At the DFT-HSE06 level, WSi2O7 [Pa-3] shows a calculated direct band gap of 4.67 eV and a calculated band gap in the presence of spin-orbit coupling of 4.49 eV.

According to DFT-HSE06, Cs4TlZr7Ti4Nb7O42 [P1] has a calculated direct band gap of 4.90 eV, a calculated band gap in the presence of spin-orbit coupling of 4.86 eV, a mass per unit volume of 4.26 g/cc and a ΔE vs. competing phases of 42 meV atom⁻¹.

At the r²SCANh level, Ba2TiTa2O6(BO3)2 [R-3] shows a calculated direct band gap of 3.35 eV, a calculated band gap in the presence of spin-orbit coupling of 3.35 eV, a mass per unit volume of 5.86 g/cc and a ΔE vs. competing phases of 21 meV atom⁻¹.

When SiB3 (Imma) is measured, the band gap is 2.0 eV (diffuse reflectance) and the density is 2.52 g/cm³ (orthorhombic). According to DFT-HSE06, beta-triboron silicide has a calculated direct band gap of 2.18 eV, a mass per unit volume of 2.48 g/cc and a ΔE vs. competing phases of -38 meV atom⁻¹.

According to DFT-HSE06, Ba2Hf7O16 [R-3] has a calculated direct band gap of 5.93 eV.

According to DFT-HSE06, Cu2HfSe3 [C2/m] has a calculated direct band gap of 1.55 eV, a mass per unit volume of 7.05 g/cc and a ΔE vs. competing phases of -20 meV atom⁻¹.

According to DFT-HSE06, CeHfSbO6 [P312] has a calculated direct band gap of 3.08 eV, a calculated band gap in the presence of spin-orbit coupling of 3.04 eV, a mass per unit volume of 6.98 g/cc and a ΔE vs. competing phases of 26 meV atom⁻¹.

At the DFT-HSE06 level, YSi3O [P-3m1] shows a calculated direct band gap of 2.01 eV.

In the lab, Nb2O5 (orthorhombic T-phase, Pbam) shows a band gap of 3.42 eV (powder, UV-vis spectroscopy). In the lab, Nb2O5 (phase not stated) shows a band gap of 3.4 eV (approximate) and a density of 4.7 g/cm³. At the DFT-HSE06 level, Nb2O5 [C2/m] shows a calculated direct band gap of 4.29 eV, a calculated band gap in the presence of spin-orbit coupling of 4.14 eV, a mass per unit volume of 3.55 g/cc and a ΔE vs. competing phases of 84 meV atom⁻¹.

According to DFT-HSE06, Na5Ge2Se5 [P-1] has a calculated direct band gap of 2.14 eV and a calculated band gap in the presence of spin-orbit coupling of 2.12 eV.

At the DFT-HSE06 level, MgAl3SiAs5 [C222_1] shows a calculated direct band gap of 2.17 eV.

At the DFT-HSE06 level, BaB6O4N4 [Pmna] (no spin) shows a calculated direct band gap of 4.74 eV and a mass per unit volume of 3.10 g/cc.

At the r²SCAN+U level, NaLiMo2O4 [C2/m] shows a calculated direct band gap of 3.62 eV.

At the DFT-HSE06 level, Si2O3(CN2) [R32] shows a calculated direct band gap of 6.53 eV.

According to DFT-HSE06, CdSb2 [Pna2_1] has a calculated direct band gap of 1.19 eV.

At the DFT-HSE06 level, InAl3As4 [I-42m] shows a calculated direct band gap of 2.16 eV and a calculated band gap in the presence of spin-orbit coupling of 2.03 eV.

According to DFT-HSE06, SrOs3PtSb12 [R-3] has a calculated direct band gap of 0.58 eV.

At the DFT-HSE06 level, BaPb2Si3O9 [C2/c] shows a calculated direct band gap of 5.05 eV and a calculated band gap in the presence of spin-orbit coupling of 4.64 eV.

According to HSE06+D3, 2H-chromium disulfide has a calculated direct band gap of 1.04 eV, a mass per unit volume of 3.93 g/cc and a ΔE vs. competing phases of 360 meV atom⁻¹.

At the r²SCAN+rVV10 level, Mg2Ga2TeSeBr4 [R3m] shows a calculated direct band gap of 1.72 eV.

At the r²SCAN+U level, Nb6V3O11 [C2/m] shows a calculated direct band gap of 0.62 eV.

According to DFT-HSE06, Zn2AuGaTe4 [I-42m] has a calculated direct band gap of 1.31 eV.

According to DFT-HSE06, Cs2GeSbS4I [P2_1] has a calculated direct band gap of 2.78 eV.

At the DFT-HSE06 level, tetragonal barium dicarbide [I4/mmm] shows a calculated direct band gap of 3.42 eV.